DFT results

PBEsol run on C3 Nb4 Ta2 [P3m1] (remark: without LO-TO splitting) finished: highest phonon wavenumber at q = 0 (without LO–TO splitting) = 650 1/cm
PBEsol run on CuAgB2S4 [I-4], -1.2% biaxial strain in the (100) plane (remark: without LO-TO splitting) finished: highest phonon wavenumber at q = 0 (without LO–TO splitting) = 663 1/cm
r²SCAN run on B2 K1 O6 Sb1 [R-3] (remark: without LO-TO splitting) finished: highest phonon wavenumber at q = 0 (without LO–TO splitting) = 1244 1/cm
PBEsol run on F6 Sn1 Zn1 [P312] (remark: without LO-TO splitting) finished: highest phonon wavenumber at q = 0 (without LO–TO splitting) = 579 1/cm
PET-MAD-S 1.6 (machine-learned potential) run on TaNbRu [I4mm] (remark: without LO-TO splitting) finished: highest phonon wavenumber at q = 0 (without LO–TO splitting) = 254 1/cm
r²SCAN run on Ag3NbSe3Te [R3m] (remark: without LO-TO splitting) finished: highest phonon wavenumber at q = 0 (without LO–TO splitting) = 285 1/cm
r²SCAN run on As2 Ga2 In2 P1 Sb1 [Pm] (remark: without LO-TO splitting) finished: highest phonon wavenumber at q = 0 (without LO–TO splitting) = 315 1/cm
r²SCAN run on La1 O4 Ta1 [I41/a] (remark: without LO-TO splitting) finished: highest phonon wavenumber at q = 0 (without LO–TO splitting) = 826 1/cm; vs observed: La1 O4 Ta1 (P21/c): highest zone-centre phonon = 832 cm⁻¹ (polycrystal, 97.5% dense, infrared reflectivity fit)
r²SCAN run on Ru2 V1 Zn1 [P4/mmm], P = 12 GPa (remark: without LO-TO splitting) finished: highest phonon wavenumber at q = 0 (without LO–TO splitting) = 292 1/cm
HSE06 run on Ag1 Cu1 S1 [P63/mmc], keeping the NaCuS lattice (remark: without LO-TO splitting) finished: highest phonon wavenumber at q = 0 (without LO–TO splitting) = 217 1/cm
HSE06 run on K2 Mg2 O7 Si2 [P-31m] (remark: without LO-TO splitting) finished: highest phonon wavenumber at q = 0 (without LO–TO splitting) = 936 1/cm
PBEsol run on K1 Li1 Te1 [P-6m2] (remark: without LO-TO splitting) finished: highest phonon wavenumber at q = 0 (without LO–TO splitting) = 357 1/cm